DFT results

Calculations on Cs2NaRhI4Br2 in C2/m with MACE-MPA-0+D3(BJ) (machine-learned potential) (remark: without LO-TO splitting) yield a highest optical phonon frequency at Γ of 219 1/cm.

Calculations on orthorhombic BSeCl in Amm2, no. 38 (uniaxial strain ∥ [010]: +2%) with rVV10 (remark: without LO-TO splitting) yield a highest optical phonon frequency at Γ of 945 1/cm.

Calculations on CdCo2P2 in I4/mmm (+1.5% biaxial strain in the (100) plane, other dimensions held) with PBEsol (remark: without LO-TO splitting) yield a highest optical phonon frequency at Γ of 441 1/cm.

With PBEsol, we obtain for rhombohedral ScCuSeTe in R-3m, no. 166 (remark: without LO-TO splitting) a highest optical phonon frequency at Γ of 255 1/cm.

With r2SCAN, we obtain for Sr2Mg2SiGe in Pmc21 (remark: without LO-TO splitting) a highest optical phonon frequency at Γ of 271 1/cm.

Calculations on tetragonal Ba2TaSnO6 in P4/mmm, no. 123 (uniaxial strain ∥ [110]: +1.5%) with r2SCAN (remark: without LO-TO splitting) yield a highest optical phonon frequency at Γ of 643 1/cm.

With r2SCAN, we obtain for SrScAgSe3 in Cmcm (remark: without LO-TO splitting) a highest optical phonon frequency at Γ of 234 1/cm.

With r²SCAN+D3(BJ), we obtain for Ga2TeSe in P-6m2 (-1.2% uniaxial strain along [11-20]) (remark: without LO-TO splitting) a highest optical phonon frequency at Γ of 301 1/cm.

With r2SCAN, we obtain for rhombohedral MgBe2Zn2Se5 in R3m, no. 160 (remark: without LO-TO splitting) a highest optical phonon frequency at Γ of 546 1/cm.

With r2SCAN, we obtain for monoclinic ScAlSe2O6F2 in Pm, no. 6 (remark: without LO-TO splitting) a highest optical phonon frequency at Γ of 923 1/cm.

With HSE06+D3, we obtain for orthorhombic SiH3I in Pmn21, no. 31 (at a pressure of 1.5 GPa) (remark: without LO-TO splitting) a highest optical phonon frequency at Γ of 2280 1/cm.

With PET-OMAD-S (machine-learned potential), we obtain for orthorhombic TiTa3 in Immm, no. 71 (at a pressure of 8 GPa) (remark: without LO-TO splitting) a highest optical phonon frequency at Γ of 231 1/cm.

With MACE-MPA-0 (machine-learned potential), we obtain for rhombohedral NaNiCl3 in R-3, no. 148 (remark: without LO-TO splitting) a highest optical phonon frequency at Γ of 253 1/cm.

Calculations on HfRu2B2 in I4/mmm (at 12 GPa) with PBEsol (remark: without LO-TO splitting) yield a highest optical phonon frequency at Γ of 657 1/cm.

With HSE06, we obtain for SrGaBS4 in P4/nbm (remark: without LO-TO splitting) a highest optical phonon frequency at Γ of 667 1/cm.

With PET-OMat-S (machine-learned potential), we obtain for tetragonal ZrSnO4 in I-4m2, no. 119 ((001) in-plane biaxial strain of +2.4%) (remark: without LO-TO splitting) a highest optical phonon frequency at Γ of 618 1/cm.

With r2SCAN, we obtain for Mn2FeC6As6 in P-31m (remark: without LO-TO splitting) a highest optical phonon frequency at Γ of 1124 1/cm.

With r2SCAN, we obtain for trigonal InGa5Bi6 in P3m1, no. 156 ((0001) in-plane biaxial strain of -3%) (remark: doubtful: differences from other cells or methods may come from unequal k-meshes, smearings or other settings; without LO-TO splitting) a highest optical phonon frequency at Γ of 189 1/cm.

Calculations on CaMgPCl in R-3m with HSE06+D3 (remark: without LO-TO splitting) yield a highest optical phonon frequency at Γ of 360 1/cm.

With PBEsol, we obtain for rhombohedral ScZnAlO4 in R3m, no. 160 (remark: without LO-TO splitting) a highest optical phonon frequency at Γ of 695 1/cm.

Calculations on rhombohedral InGa3P2Sb2 in R3m, no. 160 with PBEsol (remark: without LO-TO splitting) yield a highest optical phonon frequency at Γ of 350 1/cm.

Calculations on monoclinic PdSiS3 in C2/m, no. 12 with r²SCAN+rVV10 (remark: without LO-TO splitting) yield a highest optical phonon frequency at Γ of 570 1/cm.

With HSE06, we obtain for Ag2Ga3 in P-3m1 (remark: without LO-TO splitting) a highest optical phonon frequency at Γ of 162 1/cm.

With SevenNet-0 (machine-learned potential), we obtain for orthorhombic Al5N3O3 in Pmm2, no. 25 (remark: without LO-TO splitting) a highest optical phonon frequency at Γ of 980 1/cm.

With r2SCAN, we obtain for tetragonal Ag2CdZrTe4 in I-42m, no. 121 (remark: without LO-TO splitting) a highest optical phonon frequency at Γ of 217 1/cm.

With r2SCAN, we obtain for monoclinic SnSe2O6 in P21/c, no. 14 ((100) in-plane biaxial strain of -1.2%) (remark: without LO-TO splitting) a highest optical phonon frequency at Γ of 893 1/cm.

Calculations on ε-InSe in P-6m2, no. 187 (uniaxial ε_[11-20] = +1.5%, ε⊥ = 0) with r²SCAN+D3(BJ) (remark: without LO-TO splitting) yield a highest optical phonon frequency at Γ of 225 1/cm. As measured, unstrained InSe (P-6m2) has a highest zone-centre phonon of 226 cm⁻¹ (Raman scattering).

With BEEF-vdW, we obtain for tetragonal Cs2PbCl2At2 in I4/mmm, no. 139 (at a pressure of 3 GPa) (remark: without LO-TO splitting) a highest optical phonon frequency at Γ of 179 1/cm.

Calculations on orthorhombic Ba2TiOS3 in Immm, no. 71 with HSE06 (remark: without LO-TO splitting) yield a highest optical phonon frequency at Γ of 358 1/cm.

Calculations on rhombohedral SrNiCu2 in R3m, no. 160 with PET-OMat-S (machine-learned potential) (remark: without LO-TO splitting) yield a highest optical phonon frequency at Γ of 247 1/cm.

Calculations on hexagonal Hf2ScN in P63/mmc, no. 194 (uniaxial ε_[11-20] = +2.4%, ε⊥ = 0) with r2SCAN (remark: without LO-TO splitting) yield a highest optical phonon frequency at Γ of 478 1/cm.

Calculations on tetragonal Ba2ScLiO4 in P4/mmm, no. 123 with r²SCAN+D3(BJ)-ATM (remark: without LO-TO splitting) yield a highest optical phonon frequency at Γ of 835 1/cm.